According to sX-LDA, cubic barium disilicide in P4₃32 (remark: doubtful: the gap is so narrow that the bands may be crossed or inverted) has a calculated band gap of 0.09 eV. Experiment gives BaSi2 (orthorhombic) a band gap of 1.3 eV (polycrystal, resistivity vs temperature).

At the GW (G0W0@r²SCAN) level, a two-dimensional (2D) nanosheet of monoclinic tungsten dichloride dioxide in Cc (1 layer) shows a calculated band gap of 4.80 eV. Experiment gives bulk WO2Cl2 (Cc) a band gap of 2.8 eV (UV-vis diffuse reflectance).

At the DFT (LDA) level, cubic NbMnRuIr in F4̄3m shows a net spin moment of 1.17 μB/atom.

At the r²SCAN+D3(BJ) level, a two-dimensional (2D) nanosheet of matlockite-type bismuth oxybromide (3 layers) shows a calculated min. direct gap of 2.927 eV. Measurements on bulk BiOBr (P4/nmm) find a smallest direct gap of 3.0 eV (293 K, optical absorption).

According to DFT (PBEsol), K2CaBr4 in C2/m has a bulk modulus of 14 GPa.

According to HSE12s, the (100) surface of Pt2CuIn in I4/mmm (6.0 Å film) has a calculated band gap of 0.00 eV.

According to SevenNet-l3i5 (machine-learned potential), a monoclinic V₃Mo₈(100) slab in C2/m (9.4 Å film) has a surface energy per unit area of 2.98 J m-2.

At the DFT (r2SCAN) level, Ru substituting for Ge in rutile GeO2 in P42/mnm (1 in 8) (remark: doubtful: two programs disagree under PBEsol) shows a largest atomic spin magnetic moment of 1.245 Bohr magnetons.